trigonal Cs$_2$MgCrH$_6$ [P-3m1], neutral Cs interstitial, 30-atom simulation cell; hybrid DFT (HSE06) (remark: doubtful); calculated widest band gap in the vicinity of the Fermi level: 1.681 eV
tetragonal MgLaPd$_2$Zn [I-4m2], (100) slab, 4.0-Å-thick slab; r2SCAN+SOC; work function φ: 3.55 eV
monoclinic In$_3$Al$_3$P$_5$Sb [Cm]; DFT (LDA); calculated widest band gap in the vicinity of the Fermi level: 0.658 eV; calculated HOMO-LUMO energy gap ΔE$_{HL}$: 0.658 eV
triclinic Cu$_5$Si$_2$S$_7$ [P1], Cd-on-Cu substitution (site 3 of 3), substitution level 1/10; PET-OMat-S (machine-learned potential); ΔE$_{sub}$: -0.49 eV
trigonal ScBN$_2$ [P3m1]; HLE17; calculated smallest direct gap: 2.655 eV
B20 RuSi; hybrid DFT (HSE06); calculated widest band gap in the vicinity of the Fermi level: 0.778 eV; calculated HOMO-LUMO energy gap ΔE$_{HL}$: 0.778 eV; vs expt.: band gap = 0.26 eV (electrical transport)
monoclinic Y$_6$AsN$_2$S$_2$ [C2/m], (110) slab, 5.3-Å-thick slab; r2SCAN+D3(BJ); work function φ: 2.97 eV
tetragonal YGa$_2$Sb [P4/mmm], Ge-on-Sb substitution, substitution level 1/8; DFT (PBEsol); density of states within about 0.4 eV of the Fermi energy: 0.385 states/eV per atom